Calculated properties

formula & space group & functional & atomic volume [Å³ per atom] & experiment \\
\hline
ordered In0.25Ga0.75As0.5Sb0.25P0.25 & Pm & DFT (LDA) & 24.3 & - \\
SnTiS2Te2 & P3m1 & rVV10 & 26.0 & - \\
BeHgZn2S4 (beryllium mercury zinc sulfide) & R3m & B3LYP & 20.7 & - \\
Ni-Cu-Al compound NiCuAl2 & P3m1 & optB88-vdW & 13.6 & - \\
Sr2PdZnN (strontium palladium zinc nitride) & P4/mmm & HSE12 & 21.7 & - \\
ordered W0.5Mo0.5Se2 & Cm & r²SCAN+D3(BJ) & 20.5 & - \\
Si2CGe & Fmm2 & DFT (r2SCAN) & 16.4 & - \\
Zr-Pd-Sn compound ZrPdSn & P63mc & DFT (PBEsol) & 19.6 & ZrPdSn (F-43m): volume = 21.05 Å³/atom (diffraction) \\